At the DFT (r2SCAN) level, SnGePb4 (P3m1) (remark: without LO-TO splitting) shows a highest zone-center phonon frequency of 167 cm⁻¹.
At the DFT (PBEsol) level, InSc2AlN4 (P-4m2) ((001)-plane biaxial strain: +1.5%) (remark: without LO-TO splitting) shows a highest zone-center phonon frequency of 651 cm⁻¹.
At the MACE-MPA-0 (machine-learned potential) level, LuIn3 (Pm-3m) (remark: without LO-TO splitting) shows a highest zone-center phonon frequency of 126 cm⁻¹.
According to SevenNet-0+D3(BJ) (machine-learned potential), MgSiNSb (P3m1) (-1% [0001] uniaxial strain) (remark: doubtful: it relaxed to a cell whose proportions differ from the given one's by over 8%; without LO-TO splitting) has a highest zone-center phonon frequency of 838 cm⁻¹.
At the DFT (PBE) level, hafnium silicate (Cmmm) (remark: without LO-TO splitting) shows a highest zone-center phonon frequency of 831 cm⁻¹. Experimentally, HfSiO4 (I41/amd) has a highest zone-centre phonon of 1018 cm⁻¹ (Raman spectroscopy).
At the MACE-MPA-0 (machine-learned potential) level, MgCdCuO3 (P3m1) (remark: without LO-TO splitting) shows a highest zone-center phonon frequency of 539 cm⁻¹.
According to CHGNet 0.3.0 (machine-learned potential), ScAl3C3 (P63/mmc) (+1% uniaxial strain along [0001], other dimensions held) (remark: without LO-TO splitting) has a highest zone-center phonon frequency of 649 cm⁻¹.
According to MACE-MPA-0 (machine-learned potential), Sn2SrCaNb4O12 (I4/mmm) (remark: without LO-TO splitting) has a highest zone-center phonon frequency of 679 cm⁻¹.
At the PET-OMAD-S (machine-learned potential) level, TaWGe2 (R-3m) (remark: without LO-TO splitting) shows a highest zone-center phonon frequency of 246 cm⁻¹.
According to DFT (PBEsol), hexagonal diamond Si (P63/mmc) (+3.6% biaxial strain in the (0001) plane, other dimensions held) (remark: without LO-TO splitting) has a highest zone-center phonon frequency of 479 cm⁻¹. In experiments on unstrained Si (4-layer polytype, P63/mmc), the highest zone-centre phonon is 516 cm⁻¹ (powder, Raman at room temperature).
At the DFT (PBEsol) level, manganese selenide (P6_3/mmc) (+1% strain along the [0001] axis, no transverse cell relaxation) (remark: without LO-TO splitting) shows a highest zone-center phonon frequency of 195 cm⁻¹.
At the DFT (PBE) level, InGaPAs (P3m1) (remark: without LO-TO splitting) shows a highest zone-center phonon frequency of 323 cm⁻¹.
According to PET-OMat-S+D3(BJ) (machine-learned potential), HfO2 (P42/nmc) (at 6 GPa) (remark: without LO-TO splitting) has a highest zone-center phonon frequency of 686 cm⁻¹. When HfO2 (P21/c) at ambient pressure is measured, the highest zone-centre phonon is 773 cm⁻¹ (Raman scattering).
According to DFT (LDA), indium antimonide-I ((001)-plane biaxial strain: +3%) (remark: without LO-TO splitting) has a highest zone-center phonon frequency of 173 cm⁻¹. In experiments on unstrained InSb (zincblende, F-43m), the highest zone-centre phonon is 179.6 cm⁻¹ (300 K, polarized micro-Raman).
According to DFT (PBE), Mg2SnSiO6 (R3) (-1.5% biaxial strain in the (0001) plane) (remark: without LO-TO splitting) has a highest zone-center phonon frequency of 694 cm⁻¹.
According to DFT (r2SCAN), cubic double perovskite BYNO ((111)-plane biaxial strain: -0.5%) (remark: without LO-TO splitting) has a highest zone-center phonon frequency of 814 cm⁻¹. In the lab, unstrained Ba2YNbO6 (Fm-3m) shows a highest zone-centre phonon of 806 cm⁻¹ (powder, Raman).
According to DFT (PBE), diamond (carbon) (remark: without LO-TO splitting) has a highest zone-center phonon frequency of 1291 cm⁻¹. Measurements on it find a highest zone-centre phonon of 1332 cm⁻¹ (diamond, single crystal, Raman).
According to DFT (PBEsol), Pt2ZnAg (P4/mmm) (remark: without LO-TO splitting) has a highest zone-center phonon frequency of 211 cm⁻¹.
According to PET-OMAD-S+D3(BJ) (machine-learned potential), Cs2SnI6 (Fm-3m) (+1% uniaxial strain along [001]) (remark: without LO-TO splitting) has a highest zone-center phonon frequency of 167 cm⁻¹.
According to MACE-MPA-0 (machine-learned potential), Mn4CdO8 (C2/m) (remark: without LO-TO splitting) has a highest zone-center phonon frequency of 528 cm⁻¹.
According to revPBE, PbZnS2 (P3m1) (lattice parameters set to HgZnS2 values) (remark: without LO-TO splitting) has a highest zone-center phonon frequency of 362 cm⁻¹.
At the PET-OMat-S (machine-learned potential) level, TiNiGe2Si2 (C2) (remark: without LO-TO splitting) shows a highest zone-center phonon frequency of 398 cm⁻¹.
According to PET-OMat-S (machine-learned potential), InBSbAs (P3m1) (remark: without LO-TO splitting) has a highest zone-center phonon frequency of 653 cm⁻¹.
According to SevenNet-0 (machine-learned potential), BaSrHfTiO6 (P4/nmm) (remark: without LO-TO splitting) has a highest zone-center phonon frequency of 842 cm⁻¹.
At the DFT (PBEsol) level, GaBP2 (P3m1) ((0001)-plane biaxial strain: -1%) (remark: without LO-TO splitting) shows a highest zone-center phonon frequency of 711 cm⁻¹.
At the PET-OMat-S (machine-learned potential) level, InAlO3 (P6_3/mmc) (+1% [0001] uniaxial strain) (remark: without LO-TO splitting) shows a highest zone-center phonon frequency of 726 cm⁻¹.
According to MACE-MPA-0 (machine-learned potential), ZnSiN2 (R-3m) (remark: without LO-TO splitting) has a highest zone-center phonon frequency of 665 cm⁻¹.
According to DFT (PBEsol), TaP (P-6m2) (remark: without LO-TO splitting) has a highest zone-center phonon frequency of 368 cm⁻¹. In experiments on TaP (non-centrosymmetric body-centred tetragonal (NbAs type), I41md), the highest zone-centre phonon is 410.9 cm⁻¹ (single crystal, 300 K, polarized micro-Raman).
At the DFT (PBE) level, RuIr (P-6m2) ((0001)-plane biaxial strain: -1.2%) (remark: without LO-TO splitting) shows a highest zone-center phonon frequency of 213 cm⁻¹.
At the PET-OMAD-S (machine-learned potential) level, SiGe7 (P3m1) (-4.5% uniaxial strain along [0001]) (remark: without LO-TO splitting) shows a highest zone-center phonon frequency of 401 cm⁻¹.
At the DFT (r2SCAN) level, Ga2AlAs2Sb (Imm2) (-2.25% [100] uniaxial strain) (remark: without LO-TO splitting) shows a highest zone-center phonon frequency of 369 cm⁻¹.
According to PBE+D3(BJ), Sb2STe2 (R3m) (external pressure of 1.5 GPa) (remark: without LO-TO splitting) has a highest zone-center phonon frequency of 214 cm⁻¹.